DFT results

Compound & Space group & System & Method & Result & measured \\
\hline
ZnCd$_2$MgSe$_4$ & No. 6 & at 1 GPa & r2SCAN meta-GGA & largest Mg–ligand distance in the first coordination shell 2.605 angstrom; volume strain ε$_V$ -1.786 % & - \\
AgRuTi$_4$ & No. 123 & - & PET-OMat-S (machine-learned potential) & lowest zone-centre optic mode frequency (negative when imaginary) 87.41 cm^-1 & - \\
GaAuNiSr & No. 160 & - & r2SCAN meta-GGA & formation energy per atom -0.47 eV/atom & - \\
Al$_2$Sc$_3$N$_5$ & No. 12 & - & PET-MAD-S 1.6 (machine-learned potential) & volume 10.1 Å^3/atom & - \\
Bi$_4$Rh$_4$Se$_3$S & No. 146 & - & DFT (PBEsol) & lowest zone-centre optic mode frequency (negative when imaginary) 75.33 cm^-1 & - \\
NbTa$_2$CN$_2$ & No. 8 & - & HSE06 hybrid DFT & near-Fermi-level density of states (DOS, window half-width ≈ 0.4 eV) 0.347 states/eV per atom; Ta$_2$NbN$_3$–Ta$_2$NbC$_3$ mixing energy (Amm2 endmembers as reference) -15.37 meV per atom & - \\
Al$_4$P$_3$As & No. 160 & - & DFT (PBEsol) & transverse sound velocity v$_t$ of the polycrystalline aggregate 4.029 km s⁻¹; Debye characteristic temperature from elastic data 483.7 K & - \\
rutile SnO2 & P42/mnm & -0.75% biaxial strain in the (100) plane & r2SCAN meta-GGA & volume 12.0 Å^3/atom & unstrained SnO2 (P42/mnm): volume = 11.92 Å³/atom (diffraction) \\